EAM (force field) run on Pt, -3.6% [001] uniaxial strain finished: mean atomic volume = 15.0 Å³ per atom; vs experiment: unstrained Pt (Fm-3m): volume = 15.09 Å³/atom (diffraction)
r2SCAN+D3(BJ) run on BaBiTe2F (C2/m) finished: mean distance between the bismuth site and the 4 closest atoms = 3.056 Å
DFT (r2SCAN) run on As2Sb2Se3Te3 (Imm2) finished: mean atomic volume = 27.5 Å³ per atom
MS-PBEl run on PtSn4 (Ccce), uniaxial strain ∥ [100]: +1%, transverse dimensions constant finished: DOS within ~0.2 eV of E_F = 0.310 states/eV per atom
DFT (r2SCAN) run on PuRu (Pm-3m), +0.8% [110] uniaxial strain (remark: doubtful) finished: theoretical bandgap = 0.00 eV
DFT (r2SCAN) run on stannite Cu2HgSnSe4 (I-42m), +2.4% biaxial strain in the (001) plane finished: mean atomic volume = 25.1 Å³ per atom; vs experiment: unstrained Cu2HgSnSe4 (I-42m): volume = 24.25 Å³/atom (diffraction)
DFT-PBEsol run on Hf3Ru (Pm-3n), constrained to the Nb3Ru lattice finished: DOS within ~0.2 eV of E_F = 1.076 states/eV per atom
GFN1-xTB (tight binding) run on Ag4Cl2IBr (Aem2) finished: polycrystalline transverse sound velocity = 1.137 km s⁻¹, Θ_D (elastic) = 122.9 K